First-principles data

CoRhAl6 (P-6m2, #187), Zn_{Al} center (next to 3 Rh), 1/24 substitution by PBE → mean density of states in a window of roughly ±0.4 eV centred on EF 0.221 states/eV per atom
CdSeO3 (Pnma) by PBEsol → length of lattice vector a 6.285 Å, lattice constant b 8.082 Å, length of lattice vector c 5.320 Å, D_calc 5.884 g/cm^3, mean NN distance 1.838 Å, mean nearest-neighbour (NN) distance of cadmium for a coordination number of 6 2.328 Å; vs experiment: a = 6.277, b = 8.085, c = 5.294 Å (298 K, diffraction, on the paper's own axes)
AuIn (P4/mmm, #123) by revPBE+D3(BJ) → mean density of states in a window of roughly ±0.2 eV centred on EF 0.273 states/eV per atom, mean Fermi speed 12.61 10⁵ m/s
Ru2CoPtAl4 (P4/mmm), (110) surface, 6.3 Å film by PET-OMat-S (machine-learned potential) → surface energy σ 1.86 J/m²